orthorhombic HZO in Cmmm, germanium-for-hafnium substitution, under the most favourable growth conditions for the dopant, Δμ_Ge = -3.38 eV and Δμ_Hf = -9.21 eV relative to the elemental phases | r2SCAN with HSE06 band edges + a polaron self-interaction correction (remark: the host itself is unstable; the chemical potentials are unsure; not checked against measurements) | energy of formation for net charge +1 with the electron chemical potential at the VBM: 0.26 eV
low-cristobalite SiO2(101) with 4.9 single silanol groups per square nanometre, reaction O-AlMe(OiPr)* + H → O-Al(OiPr)(CH2)* + H2 (hydrogen abstraction by a radical; following O-H* + AlMe2(OiPr) → O-AlMe(OiPr)* + CH4; the grafted Al is bonded to one O and one OH of the surface), surface supercell of 1.63 nm² | r2SCAN+rVV10 | Bader net atomic charge on the reacting C atom, transition state: -0.78 e
clean TiN(100) surface, reaction [CH3S]* + MoCl5 → Cl* + [CH3S]MoCl4* at a full inhibitor layer of methanethiol (bound by MeSH → CH3S* + ½ H2; 6.2 per nm²), less one molecule per cell,, 1.78 nm² supercell, gas pressure 10 Pa | transition-state theory on optB88-vdW//r2SCAN+rVV10 (remark: not checked against measurements; from a constrained structure, not a true saddle; its electronic state is in doubt; the adsorbed precursor is ionized, so this holds only at about one per cell; the top may be a constrained point on the way into the layer; with estimated vibrations) | log10 of the forward rate constant from the adsorbed state (s⁻¹) at 400 °C: 10.0
gas-phase reaction Al(CH3CH(CH2)CH3)2(iPr-amd) → Al(CH3CH(CH2)CH3)(iPr-amd)(CH3) + CH3CHCH2, iPr-amd: N,N'-diisopropylacetamidinate | rev-vdW-DF2//PBE0-D3(BJ) (remark: the same calculation in ωB97M-V missed its lab check on main-group barriers) | Eyring activation enthalpy at 298 K (single step): 211.8 kJ mol⁻¹
bare (110) face of tungsten, reaction HexSH → C6H13S* + H* (by S-H scission; HexSH = hexanethiol), 1.13 nm² supercell, gas pressure 10 Pa | transition-state theory on rev-vdW-DF2//r2SCAN+rVV10 (remark: this method missed its lab check on sticking probabilities; an upper limit; no saddle was found) | log10 γ (γ = reaction probability per collision) at 250 °C: 0.0
vitreous Si3N4, reaction Si-N + HF → Si-F + H-N of one molecule with one Si-N bond, for one 1.78 Å Si–N bond chosen for its low-energy transition state, attacked Si coordinated by 4 N, leaving N by 3 Si, Si–N–Si angles 116° and 125° to that bond | r2SCAN on r2SCAN+rVV10 geometries (remark: the same calculation in r2SCAN+rVV10 missed its lab check on reaction energies; a learned potential made the glass; the attacked bond doesn't fully break) | reaction energy relative to the gas-phase molecule and the pristine glass (negative = exothermic): -0.24 eV
HF2⁻-induced splitting of the Si–N bond of the water-solvated silicon nitride cluster Si(NH2)3-NHSiH3, 3 additional explicit H₂O, etchant at 1 mol L⁻¹, associative reaction path | LC-ωPBE-D3(BJ)/SMD//B3LYP-D4 (remark: this method missed its lab check) | G(reactant complex) − G(separated reactants) at 25 °C: 15.0 kJ mol⁻¹ | G(TS1) − G(separated reactants) for Si–F formation at 25 °C: 30.3 kJ mol⁻¹ | relative free energy ΔG of the adduct IM1 at 25 °C (separated reactants taken as zero): -21.8 kJ mol⁻¹ | relative free energy at 25 °C of the adduct formed as the second intermediate, with the sum of the isolated reactants set to zero: 32.2 kJ mol⁻¹ | G_rel of the 3rd TS (H transfer, T = 25 °C, zero at separated reactants): 37.8 kJ mol⁻¹ | relative Gibbs energy of intermediate 3 (adduct, 25 °C, separated reactants = 0): 10.4 kJ mol⁻¹
amorphous InGaZnO4 of low density (5.53 g/cm³), O atom (bonded to 2 In and 1 Zn; 3.02 Å from the defect) at an O vacancy holding one H (charge -1; as H on metal; the missing O was bonded to 1 In, 1 Ga and 2 Zn; nearest metals Ga at 1.9 Å, Zn at 2.0 Å, In at 2.2 Å, Zn at 2.7 Å and Ga at 3.5 Å) | HSE06 on r2SCAN geometries (remark: such values missed their lab check; a learned potential made the glass; it may ionize in a larger cell; metals trap two of the electrons, and in HSE06 such forms are almost never as stable as charge +1) | ¹⁷O quadrupolar coupling constant C_Q: 4.73 MHz
alpha-Al2O3 in R-3c, interstitial Pt, charge 0 | DFT-r2SCAN | Bader atomic charge at a single O site (distance to defect centre: 2.6 Å): -1.64 e | Bader atomic charge at a single Al site (distance to defect centre: 2.6 Å): 2.51 e | mean QTAIM charge q(O) of 2 atoms 2.8 Å from the centre of the defect: -1.67 e | Bader atomic charge at a single O site (distance to defect centre: 2.9 Å): -1.67 e | Bader atomic charge at a single Al site (distance to defect centre: 2.9 Å): 2.51 e | mean QTAIM charge q(O) of 2 atoms 3.3 Å from the centre of the defect: -1.67 e
the gas-phase ligand exchange Al(CH3)2Cl + SiH3N(CH3)2 → Al(N(CH3)2)(CH3)2 + SiH3Cl | PBE0-D3(BJ)//ωB97X-D3(BJ) (remark: not checked against measurements) | ΔH of reaction at 298 K: 34.1 kJ mol⁻¹
bare (110) face of molybdenum, Mo(CO)6 adsorbed on a full inhibitor layer of butanethiol (bound by BuSH → C4H9S* + ½ H2; 5.9 per nm²), less one molecule per cell,, supercell area of 1.54 nm² | rev-vdW-DF2//r2SCAN+rVV10 (remark: not checked against measurements) | molecular ΔE_ads (negative for binding): -0.27 eV
gas-phase dissociation RhMe2 → RhMe + CH3 | PBE0-D3(BJ)//ωB97X-D3(BJ) (remark: not checked against measurements; a ground state's spin is unsure) | bond dissociation energy at 0 K: 2.31 eV
surface reaction Mo(NH)Cl3(ads) → Mo(NH)Cl2(ads) + Cl(ads) on the Mo/N-terminated (001) plane of β-Mo2N | optB88-vdW//rev-vdW-DF2 (remark: the same calculation in rev-vdW-DF2 missed its lab check; the program warned about an electronic state) | barrier height from the adsorbed reactant to the transition state: 0.45 eV
free pair of neutral indium and iodine atoms, head-on approach along the lowest potential curve found, at the stated c.m. energy | scalar-relativistic ωB97M-V (remark: not checked against measurements) | distance of closest approach at 1 eV: 2.055 angstrom | distance of closest approach at 3 eV: 1.970 angstrom | distance of closest approach at 10 eV: 1.789 angstrom | distance of closest approach at 30 eV: 1.547 angstrom | distance of closest approach at 100 eV: 1.253 angstrom | distance of closest approach at 300 eV: 1.001 angstrom
the reactant complex of the gas-phase reaction Al(CH3CH(CH3)O)(CH3)2 + SiCl(OSiH3)3 → Al(CH3)2Cl + Si(OSiH3)3(OCH(CH3)2), singlet; second reactant: a molecular model of a chloride; surface modeled: silica | PW6B95-D3(BJ)//ωB97X-D3(BJ) (remark: not checked against measurements) | H − H(separated reactants) at 298 K: -110.0 kJ mol⁻¹
h-BN (monolayer, free-standing), defect: Pb_B | r2SCAN+rVV10 (remark: depends on the cell's size; not checked against measurements) | formation energy when neutral (from fcc Pb and α-B): 6.83 eV
hexagonal Mg5Hg3 in P63/mcm, structure optimized with r2SCAN | HSE06 + Boltzmann transport with a constant mean free path (remark: the same calculation in r2SCAN missed its lab check) | Hall carrier density at 295 K from the absolute value of the average Hall coefficient: 1.39 ×10²² cm⁻³ | 295 K Hall mobility per nm of MFP: 2.66 cm²/(V s)
Pt2Si in I4/mmm, (101) surface, outer planes as cut: Si/Pt/Pt/Si at depths of 0.0/0.8/2.5/3.3 Å, axes: 4.0 × 4.0 × 6.0 Å | optB88-vdW//rev-vdW-DF2 (remark: not checked against measurements) | work function Φ: 4.92 eV; vs lab value: Pt2Si (I4/mmm): work function 5.17 eV (photoemission in ultrahigh vacuum)
monoclinic hafnium oxide in P21/c, oxygen-site vacancy neighboring a magnesium-for-hafnium substitution, charge +1, spin 1/2, on the O site with 3 Hf at a mean 2.08 Å, about C1 symmetry, nucleus: O with 1 Mg at 2.18 Å and 2 Hf at 2.18 to 2.28 Å, with the most spin | DFT-HSE06 (remark: this charge is never the stable one) | isotropic ¹⁷O HFCC: -44.9 MHz | anisotropic part b of the ¹⁷O hyperfine interaction (A∥ = a_iso + 2b): -123 MHz | electric quadrupole interaction constant eQV_zz/h of O-17: -14.2 MHz | EFG asymmetry (Vxx − Vyy)/Vzz: 0.10 | Voronoi atomic spin population ρ: 0.828 electrons | s-projected spin magnetization within the atom's PAW sphere: 0.012 electrons
gaseous P(OEt)3, name: triethoxyphosphine | binary-encounter-Bethe (BEB) theory on Hartree-Fock orbitals with an ωB97M-V threshold (remark: not checked against measurements) | total electron-impact ionization cross section at 70 eV: 22.5 Å² | total electron-impact ionization cross section at 100 eV: 22.4 Å² | total electron-impact ionization cross section at 200 eV: 18.3 Å² | total electron-impact ionization cross section at 500 eV: 11.0 Å² | total electron-impact ionization cross section at 1000 eV: 6.70 Å²
gas-phase reaction As(vinyl)Cl2 → AsCl2 + vinyl | a collision-limit estimate on PBE0-D3(BJ) (remark: not checked against measurements) | log10 of an upper bound on the high-pressure rate constant in s⁻¹ at 200 °C: -12.5 | log10 of an upper bound on the high-pressure rate constant in s⁻¹ at 300 °C: -7.0 | log10 of an upper bound on the high-pressure rate constant in s⁻¹ at 400 °C: -3.1
wurtzite AlN with Mg on 12.5% of the cation sites and Zr on 12.5% of the cation sites, stress-free, one quasi-random Al36Mg6Zr6N48 cell | r2SCAN+rVV10 | Bader charge of Al (average): 2.50 e | Bader charge of Zr (average): 2.29 e | Bader charge of Mg (average): 1.70 e | Bader charge of N (average): -2.37 e
gaseous W(PF3)2, name: bis(trifluorophosphine)tungsten | ωB97M-V//ωB97X-D3(BJ) (remark: spin-contaminated) | E(anion, optimized) − E(anion, neutral geometry): -0.20 eV
gas-phase reaction BMe2(NMe2) → BMe2 + NMe2 | a collision-limit estimate on PBE0-D3(BJ) (remark: not checked against measurements) | log10 of an upper bound on the high-pressure rate constant in s⁻¹ at 200 °C: -34.6 | log10 of an upper bound on the high-pressure rate constant in s⁻¹ at 300 °C: -25.0 | log10 of an upper bound on the high-pressure rate constant in s⁻¹ at 400 °C: -18.3
amorphous In-Ga-Zn oxide (In:Ga:Zn = 2:2:1), Ga atom (neighbours O at 1.89, 1.97, 1.99, 2.06 and 2.07 Å; H at 1.78 Å; nearest metal In at 3.10 Å; 1.78 Å from the defect) at interstitial H (charge -1; as H on metal; nearest metals Ga at 1.8 Å, In at 2.0 Å, In at 2.7 Å, In at 3.0 Å and Ga at 3.0 Å) | LAK on r2SCAN geometries (remark: such values missed their lab check; a learned potential made the glass; usually not the lowest form at this charge) | ⁷¹Ga quadrupole coupling constant (C_Q): 14.9 MHz | electric-field-gradient (EFG) asymmetry η: 0.66
thermal ALD of Ni2Si on Ni-terminated δ-Ni2Si(100) (axes b < a < c) from Ni(PF3)4, then SiH4, doses: 10 Pa for 2 s then 100 Pa for 10 s, with 5 s purges | a mean-field microkinetic model on RPBE//rev-vdW-DF2 (worse than guessing on published processes) (remark: this model missed its lab check; growth from the precursor alone may be false; saturation is unsure, as dense layers rebuild the surface; no growth of Ni2Si; that may be false, as this functional puts deposition too far uphill) | net Ni atom uptake per ALD cycle at 100 °C: 0.00 atoms/nm² | net Si atom uptake per ALD cycle at 100 °C: 0.00 atoms/nm² | net Ni atom uptake per ALD cycle at 200 °C: 0.00 atoms/nm² | net Si atom uptake per ALD cycle at 200 °C: 0.00 atoms/nm² | net Ni atom uptake per ALD cycle at 300 °C: 0.00 atoms/nm² | net Si atom uptake per ALD cycle at 300 °C: 0.00 atoms/nm²
a regular O atom near the interface of amorphous SiO2 on amorphous InGaZnO4 (model 2), 5.7 Å into the amorphous SiO2 from interface 2, total charge +1, reaction: O-H → H on another O, sought towards the channel's middle | r2SCAN + transition-state theory with a kT/h prefactor (remark: one path at one site in one model; not checked against measurements) | zero-point-corrected log10 of the reverse reaction rate in s⁻¹ at 125 °C: 10.3 | zero-point-corrected log10 of the reverse reaction rate in s⁻¹ at 400 °C: 11.6
reaction Ru(Me-amd)2* → Ru(CH3NC(CH2)NCH3)(Me-amd)* + H* on Ru(10-11), Me-amd: N,N'-dimethylacetamidinate | harmonic transition-state theory on RPBE//rev-vdW-DF2 | log₁₀ of the forward rate constant kf (s⁻¹) at 200 °C: 10.4 | log₁₀ of the forward rate constant kf (s⁻¹) at 300 °C: 10.8 | log₁₀ of the forward rate constant kf (s⁻¹) at 400 °C: 11.1 | common logarithm of the rate constant of the back reaction in s⁻¹ per site, at 300 °C and unit coverages: 6.9
oxygen at the coincidence-lattice interface of molybdenum (110) with the (0001) face of β-phase Si3N4, Γ = 1/1.05 atoms/nm², 15:2 interface supercell, twisted by 19.5°, Si3N4 lattice strained 3.6% and 1.5% | DFT-r2SCAN (remark: not checked against measurements; an idealized interface, with no sites tried inside the Si3N4) | impurity segregation energy at the preferred site with respect to an interstitial position in bulk Mo (negative = exothermic): -3.07 eV
Cu self-diffusion along the Σ27 (115)[1-10] symmetric tilt grain boundary in fcc Cu | DFT-PBEsol (remark: the same calculation in r2SCAN missed its lab check) | V_Cu formation energy: 0.95 eV | formation energy E_f of the Cu self-interstitial defect: 1.55 eV
gaseous Mo(Me-amd)2⁺, quartet, cation of: bis(N,N'-dimethylacetamidinato)molybdenum | PBE0-D3(BJ)//ωB97X-D3(BJ) (remark: the doublet is spin-contaminated, so the true gap may differ much) | electronic energy of the doublet relative to the quartet: 0.36 eV
amorphous In-Ga-Zn oxide (In:Ga:Zn = 4:2:3), O atom (neighbours Ga at 1.88 Å (which has 4 O), In at 2.05 Å (5 O), In at 2.06 Å (5 O); 2.43 Å from the defect) at an O vacancy (charge 0; the missing O was bonded to 3 In and 1 Zn; nearest metals Zn at 1.8 Å, In at 2.1 Å, In at 2.6 Å, In at 2.7 Å and Ga at 3.1 Å) | r2SCAN ΔSCF (remark: not checked against measurements; a learned potential made the glass) | ΔBE(O 1s) relative to the O mean in the defect-free film: -0.03 eV